GGA-PBEsol gives Sn2GaLu (No. 129) an atomic volume of 22.2 A^3/atom.
PET-OMAD-S (machine-learned potential) predicts that SnSrCu2Se4 (No. 121) has an atomic volume of 24.2 A^3/atom.
r²SCAN predicts that Bi2Ca5O2 (No. 123) (biaxial ε∥ = +3.6%, (001) plane) has an atomic volume of 25.6 A^3/atom.
GGA-PBEsol gives CaSrSe4 (No. 123) an atomic volume of 27.5 A^3/atom.
PBEsol+D3(BJ) predicts that SiH2Br2 (C2/c) (at 6 GPa) has an atomic volume of 14.7 A^3/atom.
MACE-MPA-0 (machine-learned potential) gives NiTa4 (No. 87) an atomic volume of 16.7 A^3/atom.
GGA-PBEsol predicts that MnSc6As2 (No. 189) has an atomic volume of 19.2 A^3/atom.
PET-MAD-S 1.6 (machine-learned potential) gives GeSi3C3Sn (No. 156) an atomic volume of 14.0 A^3/atom.
HISS gives FeAlAu2O4 (No. 166) an atomic volume of 11.7 A^3/atom.
r2SCAN+SOC predicts that CuGa2Te4 (P-42m) has an atomic volume of 29.6 A^3/atom.
GGA-PBEsol gives Ca3Ag2Ga (P4/mmm) an atomic volume of 23.9 A^3/atom.
r2SCAN+rVV10 predicts that A7 P (biaxial ε∥ = -3%, (0001) plane) has an atomic volume of 15.4 A^3/atom. When unstrained P (Cmce) is measured, the volume is 19.03 Å³/atom (293 K, diffraction).
GGA-PBEsol gives Ni4Nb3 (No. 139) (biaxial ε∥ = +1.5%, (110) plane) an atomic volume of 13.8 A^3/atom.
r²SCAN predicts that In3AlScYTe6 (No. 1) has an atomic volume of 32.2 A^3/atom.
MS2 predicts that rock-salt HgO (No. 225) (under 12 GPa pressure) has an atomic volume of 13.3 A^3/atom. In the lab, HgO (Imm2) at ambient pressure shows a volume of 16.13 Å³/atom (diffraction).
PET-OMat-S (machine-learned potential) gives InScC3N6 (No. 8) an atomic volume of 12.0 A^3/atom.
DFT-LDA predicts that Sr2CoVO6 (Fm-3m) has an atomic volume of 10.3 A^3/atom.
GGA-PBEsol predicts that Ga5N4P (No. 119) (biaxial ε∥ = -0.5%, (001) plane) has an atomic volume of 12.8 A^3/atom.
HSE06+D3 predicts that GeCl3F3Si (C2/m) (at 3 GPa) has an atomic volume of 20.1 A^3/atom.
optB88-vdW gives CsCl-type LaIn an atomic volume of 31.0 A^3/atom.
GGA-PBEsol predicts that In4Cu4Pb3Mg3 (No. 8) (ordering with Cm symmetry, 88% of pairs unlike) has an atomic volume of 20.6 A^3/atom.
r²SCAN predicts that ZrW3O8 (Cm) has an atomic volume of 12.9 A^3/atom.
GGA-PBEsol predicts that BiLuSr2O6 (No. 12) (biaxial ε∥ = +1.6%, (010) plane) has an atomic volume of 14.8 A^3/atom.
SevenNet-l3i5 (machine-learned potential) predicts that AlTi2C MAX phase (+1% uniaxial strain parallel to [0001]) has an atomic volume of 14.1 A^3/atom.
GGA-PBEsol predicts that Bi2Ni2YCe (No. 115) has an atomic volume of 22.4 A^3/atom.
MACE-MPA-0 (machine-learned potential) predicts that AlAgNiTa (No. 216) has an atomic volume of 15.2 A^3/atom.
GGA-PBEsol gives LaSO (No. 64) (biaxial ε∥ = -2.4%, (010) plane) an atomic volume of 18.3 A^3/atom. In the lab, unstrained LaSO (Cmce) shows a volume of 19.43 Å³/atom (diffraction).
rigid-ion Morse (force field) gives SnTi2Ca2O8 (No. 12) (+1.5% uniaxial strain parallel to [001]) an atomic volume of 13.2 A^3/atom.
BEEF-vdW gives BaAg2 (Cmmm) an atomic volume of 31.4 A^3/atom. As measured, BaAg2 (Imma) has a volume of 27.99 Å³/atom (293 K, diffraction).
r2SCAN+D3(BJ) gives VHf2S2Se4 (No. 8) (biaxial ε∥ = +2%, (001) plane) an atomic volume of 23.2 A^3/atom.
r²SCAN predicts that Sn2Ni3Cu2 (No. 12) (under 6 GPa pressure) has an atomic volume of 14.9 A^3/atom.
r²SCAN predicts that Mg8SeTe7 (No. 160) has an atomic volume of 32.7 A^3/atom.